Computed values

orthorhombic sodium oxide (Na₂O) in Pnma by r2SCAN => E_form -1.30 eV/atom [observed: Na2O (Fm-3m): formation enthalpy -100 kcal/mol (298 K)]
rhombohedral Al4C3 in R-3m by HSE06 => calculated smallest direct band-gap energy Eg,dir 2.89 eV
monoclinic Cd₂P₃I in C2/c by r2SCAN => average volume per atom 24.2 Å³/atom [observed: Cd2P3I (Cc): volume 23.74 Å³/atom (diffraction)]
monoclinic NaFe₁₁O₁₆ in C2 by r2SCAN+U => largest local moment 3.92 Bohr magnetons, magnetization 0.87 T
tetragonal CsPb in P4₂/nmc by HSE06 => calculated smallest direct band-gap energy Eg,dir 1.20 eV
trigonal Cu₆I₅Br in P3m1 by r2SCAN+D3 => net spin moment 0.00 μB per atom
NiAs-type nickel bismuthide by PBEsol => E_form -0.05 eV/atom [observed: formation enthalpy -7.8 kJ/mol]
half-Heusler TiPtSn in F4̄3m by HSE06 => calculated smallest direct band-gap energy Eg,dir 2.21 eV